crystal, symmetry, case, functional, remark, result, observed
VMo2S6, -, sheet, PBE, -, E_vac − E_F 5.55 eV, -
trigonal PbSSeZn, P3m1, under uniaxial strain of +1.5% in the [1-100] direction, MACE-MPA-0+D3(BJ) (machine-learned potential), -, "E_strain 0.691 meV/atom; σ (uniaxial, tension positive) 0.594 GPa", -
rhombohedral F3O4PSn3, R3, -, PBEsol, -, conduction-band effective mass 0.86 mₑ, -
trigonal S3Se5Ti4, P3m1, -, PET-MAD-S 1.6 (machine-learned potential), doubtful: it includes the strain energy of another functional's geometry, E_form -1.39 eV/atom, -
B1 PbTe, -, -, optB88-vdW, -, average volume per atom 36.8 A^3/atom, volume 33.60 Å³/atom (diffraction)
ZrTiSi2, Pmmm, -, r2SCAN, -, E_form -0.51 eV/atom, -
tetragonal BaBiMnP, I4/mmm, -, PET-OMat-S (machine-learned potential), -, E_form -0.55 eV/atom, -
orthorhombic Bi2Se4Sn, Cccm, -, PET-MAD-S 1.6 (machine-learned potential), -, average volume per atom 29.3 A^3/atom, -
rhombohedral Li2O6SbTa, R3, -, PET-OMat-S (machine-learned potential), -, isotropic shear modulus μ (Hill approximation) 106.8 GPa; E_VRH 255.7 GPa; elastic stiffness constant C11 257.5 GPa; elastic stiffness constant C12 44.36 GPa; elastic stiffness constant C13 97.33 GPa; elastic stiffness constant C33 286.1 GPa, -
tetragonal Co2Fe2Pt, I4mm, -, MACE-MPA-0 (machine-learned potential), doubtful: it relaxed to a cell whose proportions differ from the given one's by over 8%, E_form -0.06 eV/atom, -
B1 GdN, -, under 8 GPa, PBEsol, -, average volume per atom 14.3 A^3/atom, GdN (Fm-3m) at ambient pressure: volume 15.62 Å³/atom (diffraction)
Bi2Se3, -, ultrathin sheet, HSE06@PBE, -, electron affinity (EA) 4.96 eV, -